First-principles data

With DFT-HSE06, we obtain for InZr6Hf [Amm2, #38] a N(E) within ~0.4 eV of EF of 0.939 states/eV per atom.

Calculations on WNbTaHfSi2 [Ama2, #40] with DFT-r2SCAN yield a N(E) within ~0.4 eV of EF of 0.588 states/eV per atom and an E − E(Cm ordering) of 0.093 meV atom⁻¹.

With DFT-r2SCAN, we obtain for RhCo2Ir9 [P4/mmm] (on the lattice of RhCo2Ni9) a N(E) within ~0.4 eV of EF of 0.868 states/eV per atom.

Calculations on Ti3WS4Se4 [R3m, #160] with DFT-r2SCAN yield a N(E) within ~0.4 eV of EF of 0.424 states/eV per atom.

With DFT-r2SCAN, we obtain for NiPt [R-3m, #166] (spins ferromagnetic) a N(E) within ~0.4 eV of EF of 0.737 states/eV per atom, a spin polarization around the Fermi energy of -51.96 % and a maximum local spin moment of 0.934 μB. In experiments on Ni0.5Pt0.5 (alloy, Fm-3m), the ordered moment is 0.28 μB (for Ni, magnetic diffuse neutron scattering).

With DFT-PBEsol, we obtain for Mn6HgS7 [I-4m2, #119] a N(E) within ~0.4 eV of EF of 0.449 states/eV per atom, a spin polarization around the Fermi energy of -30.50 % and a maximum local spin moment of 4.224 μB.

Calculations on Ta3Ge [I-4, #82] (on the lattice of Ta3Si) with DFT-r2SCAN yield a N(E) within ~0.4 eV of EF of 0.593 states/eV per atom, a G_Hill of 84.99 GPa, a Young's modulus (Voigt–Reuss–Hill average) of 227.6 GPa, a single-crystal elastic constant C11 of 325.4 GPa, a single-crystal elastic constant C12 of 212.3 GPa and a single-crystal elastic constant C13 of 160.0 GPa.

With DFT-r2SCAN, we obtain for NbSn2TiS8 [P3m1, #156] a N(E) within ~0.4 eV of EF of 0.258 states/eV per atom.